Computed values

MnNi (space group P4/mmm) by rVV10 => local spin moment on Mn 2.94 μB, local spin moment on Ni 0.00 μB [expt.: MnNi (tetragonal, P4/mmm): ordered moment = 4 μB (for Mn, 0 K)]
CeTe3 (space group Cmcm) by r2SCAN meta-GGA => average volume per atom 32 A^3/atom [expt.: CeTe3 (Ama2): volume = 31.13 Å³/atom (diffraction)]
rock-salt EuS (space group #225) by BEEF-vdW, with its ensemble's spread => formation energy from the elements -2.2 eV per atom [expt.: formation enthalpy = -443.5 kJ/mol]
ClNa, on the r2SCAN structure by r2SCAN with independent particles and r2SCAN's gap => optical dielectric constant 2.59 [expt.: electronic permittivity = 2.25 (ClNa structure, square of refractive index)]